{"formula": "Cs2 P2 Se6 Sn1", "sg": "P21/c, No. 14", "xc": "r2SCAN", "length of lattice vector a [Å]": 10.240, "unit-cell parameter b [Å]": 13.059, "c-axis length [Å]": 11.441, "lattice parameter β [deg]": 94.37}
{"formula": "MgIn2S4", "sg": "Imma", "xc": "PBEsol", "length of lattice vector a [Å]": 7.627, "c-axis length [Å]": 10.680}
{"formula": "Cl3 Hg1 Tl1", "sg": "Pnma, No. 62", "experiment": "a = 9.16, b = 4.355, c = 14.04 Å (powder X-ray diffraction, on the paper's own axes)", "xc": "optB86b-vdW", "length of lattice vector a [Å]": 9.024, "unit-cell parameter b [Å]": 4.314, "c-axis length [Å]": 14.083}
{"formula": "In1 P1 S4", "sg": "I-4, No. 82", "experiment": "a = 5.623, c = 9.058 Å (diffraction)", "xc": "vdW-DF2", "length of lattice vector a [Å]": 5.827, "c-axis length [Å]": 9.495}
{"formula": "phenakite-type Li2BeF4", "experiment": "a = 13.281, c = 8.888 Å (X-ray diffraction)", "xc": "HSE06", "length of lattice vector a [Å]": 13.343, "c-axis length [Å]": 8.916}
{"formula": "I5 La1 O16 V1", "sg": "P21/c, No. 14", "xc": "revPBE+D3", "length of lattice vector a [Å]": 7.512, "unit-cell parameter b [Å]": 18.165, "c-axis length [Å]": 12.595, "lattice parameter β [deg]": 124.34}
{"formula": "Cs2AgBiCl6 double perovskite", "sg": "Fm-3m, No. 225", "experiment": "a = 10.793 Å (cubic double perovskite, single crystal, 298 K, single-crystal X-ray diffraction)", "xc": "LDA", "length of lattice vector a [Å]": 10.487}
{"formula": "yellow-phase CsPbI3", "experiment": "a = 10.45, b = 4.796, c = 17.76 Å (single crystal, 295 K, single-crystal X-ray diffraction, on the paper's own axes)", "xc": "r²SCANh", "length of lattice vector a [Å]": 10.642, "unit-cell parameter b [Å]": 4.838, "c-axis length [Å]": 18.010}
{"formula": "Ba3 Cl1 In1 S4", "sg": "I4/mcm, No. 140", "experiment": "a = 8.361, c = 14.381 Å (296 K, diffraction)", "xc": "AM05", "length of lattice vector a [Å]": 8.323, "c-axis length [Å]": 14.374}
{"formula": "olivine-type Cd2GeO4", "sg": "Pnma, No. 62", "experiment": "a = 11.12, b = 6.57, c = 5.19 Å (diffraction, on the paper's own axes)", "xc": "HSE06", "length of lattice vector a [Å]": 11.237, "unit-cell parameter b [Å]": 6.600, "c-axis length [Å]": 5.215}
{"formula": "orthorhombic YFeO3", "sg": "Pnma, No. 62", "experiment": "a = 5.601, b = 7.613, c = 5.285 Å (295 K, powder XRD, on the paper's own axes)", "xc": "revTPSS", "length of lattice vector a [Å]": 5.633, "unit-cell parameter b [Å]": 7.583, "c-axis length [Å]": 5.256}
{"formula": "cubic Mg2Ge", "experiment": "a = 6.389 Å (anti-fluorite, 298 K)", "xc": "revPBE+D3", "length of lattice vector a [Å]": 6.283}
{"formula": "A15 Ti3Ir", "sg": "Pm-3n, No. 223", "experiment": "a = 5.012 Å (A15)", "xc": "RPBE", "length of lattice vector a [Å]": 5.053}
{"formula": "B1 Li2 Pd3", "sg": "P4332, No. 212", "experiment": "a = 6.753 Å (diffraction)", "xc": "BEEF-vdW", "length of lattice vector a [Å]": 6.867}
{"formula": "tetragonal CdP2", "experiment": "a = 5.277, c = 19.753 Å", "xc": "PBE", "length of lattice vector a [Å]": 5.360, "c-axis length [Å]": 19.971}
{"formula": "In3 Lu5", "sg": "P63/mcm, No. 193", "xc": "vdW-DF-cx", "length of lattice vector a [Å]": 8.758, "c-axis length [Å]": 6.262}
{"formula": "Ge2 Na2 S6 Zn1", "sg": "Cc, No. 9", "xc": "PBE0", "length of lattice vector a [Å]": 7.412, "unit-cell parameter b [Å]": 12.480, "c-axis length [Å]": 11.675, "lattice parameter β [deg]": 102.59}
{"formula": "Ga1 Ti2", "sg": "P63/mmc, No. 194", "experiment": "a = 4.51, c = 5.5 Å (B8_2)", "xc": "rVV10", "length of lattice vector a [Å]": 4.541, "c-axis length [Å]": 5.471}
{"formula": "CrB-type ZrNi", "experiment": "a = 3.268, c = 4.101 Å (on the paper's own axes)", "xc": "PBEsol", "length of lattice vector a [Å]": 3.260, "unit-cell parameter b [Å]": 9.877, "c-axis length [Å]": 4.016}
{"formula": "Au2 Zr1", "sg": "I4/mmm, No. 139", "experiment": "a = 3.544, c = 8.732 Å (MoSi2 type)", "xc": "B3LYP", "length of lattice vector a [Å]": 3.645, "c-axis length [Å]": 8.857}
{"formula": "Ga1 K1 Se4 Sn1", "sg": "I222, No. 23", "xc": "rVV10", "length of lattice vector a [Å]": 6.554, "unit-cell parameter b [Å]": 8.179, "c-axis length [Å]": 8.175}
{"formula": "Cs3 Cu2 I5", "sg": "Pnma, No. 62", "experiment": "a = 10.174, b = 11.653, c = 14.362 Å (diffraction, on the paper's own axes)", "xc": "r²SCAN0", "length of lattice vector a [Å]": 10.262, "unit-cell parameter b [Å]": 11.709, "c-axis length [Å]": 14.506}
{"formula": "In1 Na1 O6 Te2", "sg": "Pbca, No. 61", "experiment": "a = 8.265, b = 13.568, c = 10.673 Å (298 K, diffraction, on the paper's own axes)", "xc": "LDA", "length of lattice vector a [Å]": 7.927, "unit-cell parameter b [Å]": 13.419, "c-axis length [Å]": 10.626}
{"formula": "B2S3-I", "xc": "HSEsol", "length of lattice vector a [Å]": 4.138, "unit-cell parameter b [Å]": 10.759, "c-axis length [Å]": 18.859, "lattice parameter β [deg]": 96.18}
{"formula": "sulvanite-type Cu3NbS4", "experiment": "a = 5.501 Å (powder XRD)", "xc": "r2SCAN", "length of lattice vector a [Å]": 5.485}
{"formula": "full-Heusler Co2TiGa", "experiment": "a = 5.848 Å (L2_1)", "xc": "PBE", "length of lattice vector a [Å]": 5.835}
{"formula": "Sr-åkermanite (Sr2MgSi2O7)", "sg": "P-421m, No. 113", "experiment": "a = 8.011, c = 5.164 Å (295 K, powder XRD)", "xc": "RPBE", "length of lattice vector a [Å]": 8.176, "c-axis length [Å]": 5.296}
{"formula": "half-Heusler ZrCoSb", "experiment": "a = 6.068 Å (half-Heusler)", "xc": "optB88-vdW", "length of lattice vector a [Å]": 6.093}
{"formula": "Rh2 Sn1 Ti1", "sg": "I4/mmm, No. 139", "xc": "RPBE", "length of lattice vector a [Å]": 4.179, "c-axis length [Å]": 7.415}
{"formula": "ZnCr2Se4", "sg": "Fd-3m", "experiment": "a = 10.498 Å (cubic spinel, 300 K, X-ray diffraction)", "xc": "SCAN", "length of lattice vector a [Å]": 10.508}
{"formula": "C15 YRh2", "experiment": "a = 7.488 Å (diffraction)", "xc": "revPBE", "length of lattice vector a [Å]": 7.587}
{"formula": "hexagonal NiS", "experiment": "a = 3.439, c = 5.348 Å (NiAs type, form stable above 485 C)", "xc": "PBE+D3", "remark": "D3 may have made this false", "length of lattice vector a [Å]": 3.408, "c-axis length [Å]": 5.145}